Formula, Symmetry, Case, Functional, Remark, Volume [Å³/atom], observed
Y2InSn, Amm2, -, GGA-PBEsol, -, 26.9, -
KIn3As2Te2, P-4m2, -, GGA-PBEsol, -, 34.9, -
TiNiSi4, R-3m, +1.5% uniaxial strain along [11-20], r²SCAN, -, 14.7, -
SrAlF6, Fm-3m, -, GGA-PBEsol, -, 18.5, -
LuTaN2O, Pmc2_1, -, GGA-PBEsol, -, 12.2, -
VIrRhZn, Imm2, -, HSE, -, 13.4, -
In3NP2, P3m1, -, r²SCAN, -, 22.1, -
RhPtNiAl3, P3m1, -3% biaxial strain in the (0001) plane, r²SCAN, -, 12.8, -
Hf3Ni, P4/mmm, -, HSE, -, 19.1, -
AlNb2C2, Immm, -, r²SCAN+SOC, -, 12.4, -
Zr3CuAu2Ga3Sn3, P-1, -3% biaxial strain in the (010) plane, GGA-PBEsol, -, 17.9, -
Cu2ZnGeS2Te2, Fmm2, at 4 GPa, mBEEF, -, 21.5, -
Mg2Sc2Au4B, I4/mmm, -, HSE, -, 17.8, -
MnGaP2O8, C2, -, PET-OMat-S (machine-learned potential), -, 14.9, -
ordered Ta0.25Nb0.75VAl, Pmm2, +0.5% biaxial strain in the (001) plane, r²SCAN, -, 15.6, -
Ge3C, R-3m, -, HSEsol, -, 16.8, -
Cd3PFI2, Pm, -, r²SCAN, doubtful: this method may have relaxed the cell to another structure than the given one, 31.1, -
Zn2Al, Cmcm, -, SevenNet-l3i5 (machine-learned potential), doubtful: it relaxed to a cell whose proportions differ from the given one's by over 8%, 15.9, -
silicon carbide, I2_12_12_1, at 20 GPa, HSE, -, 10.0, SiC (R3m) at ambient pressure: volume 10.36 Å³/atom (diffraction)
A15 V3Pt, Pm-3n, +0.8% biaxial strain in the (001) plane, DFT-LDA, -, 13.3, unstrained V3Pt (Pm-3n): volume 13.95 Å³/atom (diffraction)
BeAg2SnTe3Se, P1, -, PBE0, -, 28.7, -
RhPtZnSn, Pmmm, -, MS0, -, 15.2, -
L21 FeCo2Ge, -, +1.2% uniaxial strain along [110], GGA-PBEsol, -, 11.3, -
BaFeO3, Pm-3m, -2.25% biaxial strain in the (001) plane, BEEF-vdW, -, 12.3, "unstrained BaFeO3 (R3m): volume 13.08 Å³/atom (293 K, diffraction)"